Calculated properties

GeReS2Se2 [P3m1], on the lattice of SnReS2Se2 by rev-vdW-DF2 → density of states within about 0.2 eV of the Fermi level 0.500 states/eV per atom, spin polarisation near the Fermi level 42.81 %, largest spin moment on one atom 0.765 μB
PtPd2NiGe4 [No. 6], (001) biaxial strain, ε = +1% by DFT-r2SCAN → density of states within about 0.2 eV of the Fermi level 0.286 states/eV per atom
NbTi2O6 [No. 164] by r2SCAN+D3(BJ)-ATM (remark: doubtful: the average over energy may be far from the value at the Fermi level itself, and can even change the other way) → density of states within about 0.2 eV of the Fermi level 0.568 states/eV per atom
Cu3Co5 [No. 25] by DFT-PBE → density of states within about 0.2 eV of the Fermi level 0.931 states/eV per atom, spin polarisation near the Fermi level -63.23 %, largest spin moment on one atom 1.652 μB
WAsI [No. 187] by revPBE → density of states within about 0.2 eV of the Fermi level 0.767 states/eV per atom
hcp Co [No. 194], P = 15 GPa by DFT-r2SCAN → density of states within about 0.2 eV of the Fermi level 0.682 states/eV per atom, spin polarisation near the Fermi level -67.02 %, largest spin moment on one atom 1.833 μB [experimental value: Co (P63/mmc) at ambient pressure: ordered moment = 1.71 μB (powder, for Co)]
LiAu [No. 10] by DFT-PBE → density of states within about 0.2 eV of the Fermi level 0.278 states/eV per atom
Si3CGe2 [No. 44], (001) biaxial strain, ε = +4.5% by DFT-PBE → density of states within about 0.2 eV of the Fermi level 0.082 states/eV per atom
HfTiCN [No. 160] by DFT-PBE → density of states within about 0.2 eV of the Fermi level 0.306 states/eV per atom, mean Fermi velocity 6.426 10⁵ m/s
LaAgBiSb [No. 129] by PW91 → density of states within about 0.2 eV of the Fermi level 0.279 states/eV per atom
ZrPtSi4 [Amm2], at 6 GPa by WC → density of states within about 0.2 eV of the Fermi level 0.453 states/eV per atom
tetragonal MoO2 by DFT-PBEsol (remark: doubtful) → density of states within about 0.2 eV of the Fermi level 0.526 states/eV per atom
ThSb2 [P4/nmm] by DFT-PBEsol → density of states within about 0.2 eV of the Fermi level 0.391 states/eV per atom
BaZn2 [No. 74], (001) biaxial strain, ε∥ = -3%, ε⊥ = 0 by DFT-PBE → density of states within about 0.2 eV of the Fermi level 0.666 states/eV per atom
GeSn7 [No. 215], ε_[110] = -1.6%, uniaxial by DFT-PBEsol → density of states within about 0.2 eV of the Fermi level 0.076 states/eV per atom, energy relative to the unstrained cell 1.732 meV/atom, uniaxial stress, positive in tension -0.990 GPa
β-Sn [I41/amd] by DFT-PBE → density of states within about 0.2 eV of the Fermi level 0.466 states/eV per atom, mean Fermi velocity 12.93 10⁵ m/s